formula  space group  theory  remark  result  lab value
Fe3RhO  Pm-3m  r2SCAN meta-GGA  -  ε$_2$ at 0.5 eV excluding the intraband (Drude) term 62; ε$_2$ at 0.75 eV excluding the intraband (Drude) term 41; ε$_2$ at 1 eV excluding the intraband (Drude) term 36; ε$_2$ at 1.25 eV excluding the intraband (Drude) term 32; ε$_2$ at 1.5 eV excluding the intraband (Drude) term 25; ε$_2$ at 2 eV excluding the intraband (Drude) term 22  -
dhcp Al  P63/mmc  r2SCAN meta-GGA  metallic, and in good metals electrons carry most of the heat  Pugh ratio (K/G) 2.15; longitudinal wave speed c$_L$ 7.27 km s⁻¹; sound velocity v$_T$ (shear mode) 3.90 km s⁻¹; average acoustic velocity 4.35 km s⁻¹; Debye temp. 515 K; κ$_{min}$ 1.3 W/(m·K)  Al (3-layer polytype, Fm-3m): Debye temperature 394 K (calorimetric, Debye curve fitted where Cm = half of 3R); Al (Fm-3m): mean speed of sound 3.42 km/s (Debye average of CRC Handbook measured speeds); Al (fcc, Fm-3m): transverse speed of sound 3100 m/s (293 K); Al (phase not stated): longitudinal speed of sound 6.42 km/s (298 K, orientation average)
Pd3AuAs8  R-3  r2SCAN meta-GGA  -  ρλ along the worst axis 25.9 ×10⁻¹⁶ Ω m²  -
C$_{30}$H$_{28}$N$_4$  P-1  r2SCAN+rVV10  -  2p-projected electron count per C site in the occupied bands 2.9; mean energy of the filled carbon 2p states measured from the valence band edge -4.56 eV; 1s-projected electron count per H site in the occupied bands 0.7; mean energy of the filled hydrogen 1s states measured from the valence band edge -5.21 eV; 2p-projected electron count per N site in the occupied bands 3.6; mean energy of the filled nitrogen 2p states measured from the valence band edge -2.93 eV  -
BaSr2Ga2Ge2  Immm  r2SCAN meta-GGA  -  absorption cross section per unit volume of a small sphere in water from 400 to 700 nm 12 μm²/μm³; absorption cross section per unit volume of a small sphere in water from 700 to 1350 nm 4.2 μm²/μm³  -
Ga$_2$Al$_2$GeO$_8$  C2/m  r2SCAN meta-GGA  -  convex hull distance ΔE$_{hull}$ 23 meV atom⁻¹; cohesive energy 5.52 eV/atom; density 4.81 g/cc  -
TaNi9Ge2  P4/mmm  r2SCAN meta-GGA  -  N(E$_F$) 0.31 per eV per atom  -
LaInTeO6  P312  r2SCAN meta-GGA  -  Pugh ratio (K/G) 2.52; longitudinal wave speed c$_L$ 5.79 km s⁻¹; sound velocity v$_T$ (shear mode) 2.95 km s⁻¹; average acoustic velocity 3.30 km s⁻¹; Debye temp. 404 K; κ$_{min}$ 1.1 W/(m·K)  -
AgCrF$_6$  P-1  r2SCAN+U  -  theoretical energy band gap 0.71 eV  -
Sc$_6$Ag$_5$Al  Cmmm  r2SCAN meta-GGA  -  ⟨q$_{Bader}$⟩(Sc) 1.52 e; ⟨q$_{Bader}$⟩(Ag) -1.57 e; ⟨q$_{Bader}$⟩(Al) -1.27 e  -
Hf$_4$In$_2$CN  P-3m1  r2SCAN meta-GGA  -  ε$_2$ at 0.5 eV excluding the intraband (Drude) term 28; ε$_2$ at 0.75 eV excluding the intraband (Drude) term 25; ε$_2$ at 1 eV excluding the intraband (Drude) term 30; ε$_2$ at 1.25 eV excluding the intraband (Drude) term 24; ε$_2$ at 1.5 eV excluding the intraband (Drude) term 22; ε$_2$ at 2 eV excluding the intraband (Drude) term 19  -
Mg$_2$Pd$_5$Sn  Pbam  r2SCAN meta-GGA  -  450 nm reflectance 58 %; 550 nm reflectance 63 %; 633 nm reflectance 67 %; 650 nm reflectance 68 %  -
SrCa2RhO6  P21/c  r2SCAN meta-GGA  -  V$_{zz}$ at the Sr nucleus -8.71 ×10²¹ V/m²; quadrupole asymmetry parameter for strontium 0.37; Sr quadrupolar coupling magnitude 64.2 MHz; highest Sr NQR frequency 10.6 MHz; V$_{zz}$ at the Ca nucleus 3.28 ×10²¹ V/m²; quadrupole asymmetry parameter for calcium 0.91  -
Y$_2$InN  Cmcm  r2SCAN meta-GGA  -  average interband ε₂ between 800 and 2500 nm 15  -
ZrOsSi  Pnma  r2SCAN meta-GGA  -  absorption cross section per unit volume of a small sphere in water from 400 to 700 nm 9.8 μm²/μm³; absorption cross section per unit volume of a small sphere in water from 700 to 1350 nm 4.0 μm²/μm³  -
BaRh$_3$In$_2$  P6/mmm  r2SCAN meta-GGA  -  unscreened free-carrier plasma energy ħω_p 4.78 eV; minimum principal-axis bare plasma energy ħω_p,min 3.26 eV; first (lowest) plasmon energy 10.31 eV; −ε′/ε″ (633 nm) 0.28; fraction of incident sunlight absorbed by an opaque specimen 40 %; luminous transmittance of a 10 nm thick film 34 %  -
CoFeP$_4$O$_{12}$  C2/c  HSE06 hybrid DFT  -  theoretical minimum direct band gap 3.46 eV  -
SrCa$_{12}$Mg$_6$  R-3  r2SCAN meta-GGA  -  theoretical energy band gap 0.00 eV  -
Sr2GeSb2  P21/c  HSE06 hybrid DFT  -  theoretical minimum direct band gap 1.13 eV; theoretical E$_g$ (with SOC) 0.61 eV; theoretical smallest same-k valence-to-conduction gap with SOC 1.05 eV  -
Cu3(PO4)2·H2O  C2/c  r2SCAN+U  -  maximum spin moment within an atomic sphere 0.76 Bohr magnetons; energy of the lowest competing magnetic order relative to the lowest altermagnetic order -0.9 meV per magnetic atom  -
Ta$_2$Pd  P4/nmm  r2SCAN meta-GGA  -  Drude plasma energy ħΩ_p 5.05 eV; Fermi-surface rms average of v$_F$ 4.48 ×10⁵ m/s; interconnect figure of merit ρλ 9.25 ×10⁻¹⁶ Ω m²; smallest principal plasma frequency 3.90 eV; largest intraband plasma frequency 5.53 eV; ρλ along the most favorable axis 7.81 ×10⁻¹⁶ Ω m²  -
TlSrFeCl5  C2/c  r2SCAN+U+rVV10  -  cell volume per atom 30.7 A^3/atom  -
La3Pt8Ga  R3m  r2SCAN meta-GGA  -  5d-projected electron count per La site in the occupied bands 2.1; occupied La 5d band centre relative to E$_F$ -3.48 eV; 4f-projected electron count per La site in the occupied bands 0.2; occupied La 4f band centre relative to E$_F$ -2.59 eV; 5d-projected electron count per Pt site in the occupied bands 8.9; occupied Pt 5d band centre relative to E$_F$ -3.49 eV  -
SrFe(AsO$_4$)$_2$  C2/m  r2SCAN+U  -  theoretical energy band gap 0.57 eV  -
La$_4$Ag$_2$ZnAl  R-3m  r2SCAN meta-GGA  -  ρλ along the worst axis 19.5 ×10⁻¹⁶ Ω m²; current spin polarisation P -14 %  -
MgNi$_6$Ge$_6$  P6/mmm  r2SCAN meta-GGA  -  absorption cross section per unit volume of a small sphere in water from 400 to 700 nm 15 μm²/μm³; absorption cross section per unit volume of a small sphere in water from 700 to 1350 nm 4.9 μm²/μm³  -
Ca$_3$ThPu$_2$N$_6$  C2/m  r2SCAN meta-GGA  -  formation energy from the elements -1.50 eV/atom  -
HfZrO4  P21/c  r2SCAN with spin–orbit coupling  -  SOC-induced valence-band spin splitting 0.00 meV; spin-splitting parameter α of the valence band 0.00 eV Å; spin splitting of the conduction band 0.00 meV; CB spin-splitting coefficient α 0.00 eV Å  -
Ta2Sb2S7  Imm2  r2SCAN+rVV10  -  V$_{zz}$ at the Sb nucleus -21.3 ×10²¹ V/m²; quadrupole asymmetry parameter for antimony 0.45; Sb quadrupolar coupling magnitude 279 MHz; highest Sb NQR frequency 80.8 MHz  -
TiTa3Mo4  P4/mmm  r2SCAN meta-GGA  -  average Bader volume of Ti 10.2 Å³; average Bader volume of Ta 15.8 Å³; average Bader volume of Mo 18.4 Å³  -
YAu$_3$Ga$_2$  C2/m  r2SCAN meta-GGA  -  ε$_2$ at 3 eV excluding the intraband (Drude) term 11; ε$_2$ at 5 eV excluding the intraband (Drude) term 6.7  -
AgTaP2O6(P2O7)  P212121  r2SCAN shifted to the HSE06 gap  -  photon energy at which the direct absorption coefficient reaches 1 μm⁻¹ 3.74 eV; theoretical absorption edge offset above E$_g$ 0.05 eV; photon energy at which the direct absorption coefficient reaches 10 μm⁻¹ 5.92 eV; 589 nm absorption coefficient due to k-conserving transitions 0.00 per μm; photovoltaic efficiency limit of a 0.5 μm film from direct optical transitions 0.4 %  -